How well do first-principles methods describe SrIn2P2 (P63/mmc)?

Lattice constant c: calculated: GGA-PBEsol 17.74 Å; GGA-PBE 18.02 Å; r²SCAN 17.94 Å | experiment: 17.812 Å (hexagonal layered, single crystal, quoted from earlier crystal growth work)
Volume: calculated: MACE-MPA-0 (machine-learned potential) 26.91 Å³/atom; r²SCAN+rVV10 26.06 Å³/atom; r²SCANh 26.25 Å³/atom; HSEsol 25.51 Å³/atom; PET-OMat-S (machine-learned potential) 26.89 Å³/atom; RPBE 28.07 Å³/atom; HSE 26.29 Å³/atom; PET-MAD-S 1.6+D3(BJ) (machine-learned potential) 25.96 Å³/atom; GGA-PBE 26.92 Å³/atom; LDA 25.23 Å³/atom; GGA-PBEsol 25.73 Å³/atom; PET-MAD-S 1.6 (machine-learned potential) 26.42 Å³/atom; SCAN+rVV10 25.94 Å³/atom; r²SCAN 26.41 Å³/atom | experiment: 25.86 Å³/atom (90 K, diffraction)
Lattice constant a: calculated: r²SCAN 4.123 Å; GGA-PBE 4.154 Å; GGA-PBEsol 4.093 Å | experiment: 4.095 Å (hexagonal layered, single crystal, quoted from earlier crystal growth work)